r2SCAN run on CdAl4P4Se (R3m), neutral Al-on-P antisite (site 1 of 4), 40-atom cell finished: avg. 1NN radial relaxation around the defect (+ outward, − inward) = 0.166 Å, largest displacement of a host atom = 0.225 Å
HSEsol run on IrPtSn4 (P4/mmm, No. 123) finished: density of states within about 0.2 eV of the Fermi energy = 0.206 states/eV per atom
HISS run on Mg2CdZn2Se5 (R3m), (11-20) surface, 8.2 Å film finished: electron affinity (EA) = 3.45 eV
r2SCAN+rVV10+SOC run on Ag3In4Sn (P3m1), Cd substituting for In (next to 3 Ag and 9 In), 1 in 16 (remark: doubtful) finished: density of states within about 0.4 eV of the Fermi energy = 0.352 states/eV per atom
r2SCAN run on In5Al (Cmmm, No. 65) (remark: doubtful) finished: density of states within about 0.4 eV of the Fermi energy = 0.452 states/eV per atom
PBEsol run on VMoFe2 (P4/mmm) finished: density of states within about 0.2 eV of the Fermi energy = 0.584 states/eV per atom, average band velocity magnitude at EF = 3.388 10⁵ m/s, G_Hill = 111.6 GPa, E_Hill = 294.1 GPa, C11 = 476.6 GPa, C12 = 153.4 GPa
PBEsol run on InBi (indium monobismuthide) (Pmmn, No. 59), (010)-oriented surface, 16.9 Å thick (remark: doubtful) finished: surface energy σ = 0.41 J/m2
HSE06 run on ScNiAl (P-62m), (10-10) surface, 17.7 Å film (remark: doubtful: it includes the strain energy of another functional's geometry) finished: surface energy σ = 1.90 J/m2
r2SCAN run on Au5AgZn4 (P4/mmm, No. 123), In_Zn center (8-fold site), 1-in-16 replacement finished: density of states within about 0.4 eV of the Fermi energy = 0.239 states/eV per atom
PBEsol run on ordered Cs1.5Rb0.5K0.5Na0.5As (P3m1, No. 156) finished: formation enthalpy = -0.31 eV atom⁻¹
PBEsol run on CsRu2As2 (I4/mmm), (101) surface, 7.7 Å film finished: surface energy σ = 1.16 J/m2
optB88-vdW run on HfMoSb (I4/mmm, No. 139), Hf_Mo^× center, 30-site supercell, all Δμ = 0 relative to the elemental phases (remark: doubtful: it includes the strain energy of another functional's geometry) finished: E_f = 0.22 eV
r2SCAN run on ordered Cd0.5Hg0.5S0.5Te0.5 (Pm, No. 6), Hg_Cd^× center (next to 2 S and 2 Te), 24 atoms/cell finished: theoretical energy gap between occupied and unoccupied states = 0.000 eV
PBEsol run on ordered Sn0.1Si0.9 (I-4, No. 82), Si_i^× center, 30 atoms/cell (remark: doubtful) finished: net magnetic moment of the simulation cell (spin only) = 0.251 μ_B, highest spin moment of any atom = 0.018 μ_B
MEAM (force field) run on CrFeCo2 (C2/m) finished: bulk modulus K = 204 GPa
r2SCAN+D3(BJ) run on KPb2C2O6F (P6_3/mmc, No. 194) finished: electron effective mass m* = 0.57 m₀
rVV10 run on AsOF (Pna21), Sn substituting for As, 1 in 8 finished: net magnetic moment of the simulation cell (spin only) = 1 μ_B, highest spin moment of any atom = 0.169 μ_B
SCAN run on Ba2HgAsSb (P2_1/m, No. 11) finished: hole effective mass mh* harmonically averaged over directions = 0.108 m₀
N12 run on ordered NbW1.5Mo0.5C3 (Pmm2, No. 25), V_W^× center (site 3 of 3), 48-site supercell, all Δμ = 0 relative to the elemental phases (remark: doubtful: it includes the strain energy of another functional's geometry) finished: E_f = 6.26 eV
EAM (force field) run on cubic ZrPt3 finished: atomic volume = 17.5 Å³/atom; vs measured: volume = 15.88 Å³/atom (diffraction)
HSE06 run on In2Ga4P5Sb (Cm, No. 8) finished: theoretical largest energy gap near the Fermi level = 1.257 eV, theoretical energy gap between occupied and unoccupied states = 1.257 eV
HSE06 run on (110)-oriented Ta5Mn4Fe surface (P4/mmm, No. 123), 8.6 Å thick finished: density of states within about 0.2 eV of the Fermi energy = 0.326 states/eV per atom, spin polarisation in the vicinity of the Fermi level = -12.31 %, highest spin moment of any atom = 3.585 μ_B
r2SCAN+rVV10 run on Li4NbFe3O12 (P2), neutral Li-on-Fe antisite (site 3 of 3), 40-atom cell (remark: not the ground state) finished: theoretical largest energy gap near the Fermi level = 0.663 eV, theoretical energy gap between occupied and unoccupied states = 0.000 eV
AM05 run on ordered Hf0.5Ti0.5As0.5P0.5 (P6_3mc, No. 186), Te_P center, 1-in-8 replacement finished: density of states within about 0.4 eV of the Fermi energy = 0.379 states/eV per atom
LDA run on Pd7Ni5, film, in (100) orientation,, ca. 11 Å thick finished: net spin moment = 0.49 μ_B/atom
PBEsol run on Hf2TaNbGe2 (Immm), (001) surface, 14.7 Å film finished: work function Φ = 3.31 eV
r2SCAN run on Na4GaI5 (C2/m, No. 12) finished: theoretical direct gap Eg,dir = 3.616 eV
r2SCAN-L run on Ta2MoSi2 (P4/mbm, No. 127), Al_Si center, 1-in-12 replacement finished: density of states within about 0.4 eV of the Fermi energy = 0.576 states/eV per atom
MACE-MPA-0 (machine-learned potential) run on NiAgAl3 (R3m, No. 160) finished: wavenumber of the lowest-lying optical phonon at the Brillouin zone centre (negative if imaginary) = 67.94 cm^-1
HSE06 run on Ba2MgAl3Ge4 (P-4m2, No. 115), V_Al^× center (4-fold site), 30 atoms/cell finished: density of states within about 0.4 eV of the Fermi energy = 0.151 states/eV per atom
vdW-DF-cx run on Ag2Au6InSb (C2, No. 5) finished: density of states within about 0.4 eV of the Fermi energy = 0.264 states/eV per atom, mixing enthalpy with respect to C2/c AgAu3Sb and C2/c AgAu3In = -7.006 meV atom⁻¹
optB86b-vdW run on ZrGe (Pnma) finished: density of states within about 0.2 eV of the Fermi energy = 0.252 states/eV per atom